Computed values

compound & space group & theory & atomic volume [Å^3/atom] & experiment \\
\hline
Ca$_4$Be$_3$(SeO$_4$)F$_{12}$ & #1 & r2SCAN+rVV10 & 12 & - \\
BaMgPd & #129 & DFT-PBEsol & 27 & - \\
V$_{17}$S$_{32}$ & #12 & DFT-PBEsol & 16 & - \\
PbMgAl$_2$Mo$_3$O$_{11}$ & #186 & DFT-r2SCAN & 11 & - \\
LaP & #194 & DFT-HSE06 & 28 & LaP (Fm-3m): volume = 27.18 Å³/atom (diffraction) \\
NaCuMgSnS4 & Pc & DFT-HSE06 & 23 & - \\
CuNiO$_2$ & #12 & DFT-r2SCAN & 10 & - \\
Ti$_3$AlB$_4$ & #194 & DFT-r2SCAN & 11 & - \\